First-principles data

Within DFT (PBE), Pb2Bi2O4S in C2/m is found to have a net moment of 0.00 μB per atom. Within r²SCAN, from the optical spectrum, tetragonal tantalum dioxide (TaO2) in I41/amd, no. 141 is found to have a plasma energy of the free electrons of 5.32 eV. spinel zinc rhodium oxide (temperature: 300) was studied in Boltzmann equation in PET-MAD, on a structure that the potential relaxed and DFT didn't, where its mean lattice thermal conductivity at 300 K by the Boltzmann equation in a learned potential equals 45.93 W/(m K), its lattice thermal conductivity in its best direction at 300 K by the Boltzmann equation in a learned potential equals 45.93 W/(m K), its lattice thermal conductivity in its worst direction at 300 K by the Boltzmann equation in a learned potential equals 45.93 W/(m K), its ratio of the best direction's lattice thermal conductivity to the worst's at 300 K by the Boltzmann equation in a learned potential equals 1.00, its mean lattice thermal conductivity with one isotope of each element at 300 K by the Boltzmann equation in a learned potential equals 48.10 W/(m K) and its mean width of the phonons, as a share of their frequency, at 300 K by the Boltzmann equation in a learned potential equals 0.3 %. Within r2SCAN meta-GGA, MgGeO3 in R32 is found to have a hole mass in the heaviest direction of 4.21 mₑ, a holes' distance to the next band at their edge of 0.37 eV, an electrons' least distance to the next band, among the states near their edge of 3.76 eV, a holes' least distance to the next band, among the states near their edge of 0.00 eV, a distance from the electrons' edge to the other spin's of 0.00 eV and a distance from the holes' edge to the other spin's of 0.00 eV. triclinic TiZr11O24 in P1, no. 1 was studied in r2SCAN meta-GGA, where its density equals 5.84 g/cm³, its energy above competing phases equals 27 meV/atom and its cohesive energy equals 7.44 eV/atom. Within r2SCAN meta-GGA, trigonal Sn2Cu2ThSr in P-3m1, no. 164 is found to have a volume of 25.3 Å³ per atom. Within r2SCAN meta-GGA, Rb3PdH5 in P4/mbm is found to have a volume of 20.0 Å³ per atom. Measurements on it find a volume of 20.24 Å³/atom (diffraction). Within r2SCAN meta-GGA, monoclinic In2Ca3N4 in C2/c, no. 15 is found to have a net moment of 0.00 μB per atom.